r²SCAN predicts that KSbF6 (Ccce) has a volume of 16.6 Å³ per atom.
r²SCAN predicts that tetragonal potassium copper trifluoride (P4/mbm, tetragonal) has a volume of 13.3 Å³ per atom. Measurements on KCuF3 (I4/mcm) find a volume of 13.48 Å³/atom (diffraction).
r²SCAN+U predicts that rhombohedral FeAl₂CrO₆ (R3, rhombohedral) has a volume of 9.2 Å³ per atom.
PBE0 predicts that tetragonal SrCrO₂ (P4/mmm, tetragonal) has a volume of 13.6 Å³ per atom.
r²SCAN+rVV10 predicts that trigonal Pt₃GeBi₅ (P31m, trigonal) has a volume of 24.7 Å³ per atom.
r²SCAN predicts that cubic CsLi₂Sb (Fm3̄m, cubic) has a volume of 28.4 Å³ per atom.
r²SCAN gives tetragonal Fe₆NiRh (P4/mmm, tetragonal) a volume of 12.1 Å³ per atom.
GGA-PBE predicts that rhombohedral caesium lithium tungstate (R3, rhombohedral) has a volume of 21.6 Å³ per atom.